Calculated properties

At the r2SCAN meta-GGA level, AlRh (space group R$\bar{3}$m) shows an elastic constant C33 of 379.7 GPa, an elastic constant C44 of 115.4 GPa, a Poisson's ratio (Hill average) of 0.269, a longitudinal speed of sound in a polycrystal of 6.767 km/s, a transverse speed of sound in a polycrystal of 3.804 km/s and an elastic Debye temperature of 533.2 K.
At the DFT (PBEsol) level, InAl2As3 (space group Imm2) (-2.4% biaxial strain in the (001) plane) shows a volume of 23.9 Å³ per atom.
At the HSEsol level, antiperovskite SnSr$_{3}$O shows a volume of 26.4 Å³ per atom.
At the HSE06+D3(BJ) level, ZrTe$_{2}$S (space group P2$_{1}$/m) (remark: doubtful: this method may have relaxed the cell to another structure than the given one) shows a density of states within about 0.4 eV of the Fermi level of 0.155 states/eV per atom.
At the PET-OMat-S (machine-learned potential) level, YAuSe2 (space group R-3m) shows an elastic constant C44 of 2.40 GPa and a Poisson's ratio (Hill average) of 0.415.
At the DFT-LDA level, Ga$_{5}$InAs$_{6}$ (space group P3m1) (remark: doubtful: it includes the strain energy of another functional's geometry) shows a formation energy of -0.28 eV per atom.
According to r2SCAN meta-GGA, MgSiSb$_{2}$ (space group Pna2$_{1}$) has a lowest optical phonon at the zone centre (negative if imaginary) of 43.41 cm⁻¹, a mean electronic relative permittivity of 10.66 and a long-wavelength refractive index (mean over directions) of 3.265.
According to PET-OMAD-S+D3(BJ) (machine-learned potential), CsKCa2P2 (space group P4mm) has a lowest optical phonon at the zone centre (negative if imaginary) of 56.29 cm⁻¹.
In the lab, unstrained Li2O (Fm-3m) shows an electronic permittivity of 2.68 (infrared reflectivity) and a refractive index of 1.644 (at 589 nm, handbook value). At the r2SCAN+D3(BJ)-ATM level, Li$_{2}$O (space group P4$_{2}$/mnm) (under biaxial strain of -3.6% in the (110) plane) shows a lowest optical phonon at the zone centre (negative if imaginary) of 99.11 cm⁻¹, a mean electronic relative permittivity of 2.813 and a long-wavelength refractive index (mean over directions) of 1.677.
At the DD-RSH-CAM level, orthorhombic SiS$_{2}$ ([100] axis strained uniaxially by -1.5%) shows a calculated smallest direct gap of 5.672 eV.
At the DFT (PBEsol) level, InSc$_{2}$YN$_{4}$ (space group I4/mmm) ([110] axis strained uniaxially by +1%) shows a volume of 12.5 Å³ per atom.
At the r2SCAN meta-GGA level, Cs$_{2}$GeCl$_{5}$I (space group I4mm) (under biaxial strain of +1.5% in the (110) plane) shows a strain normal to the (110) plane of -1.260 %.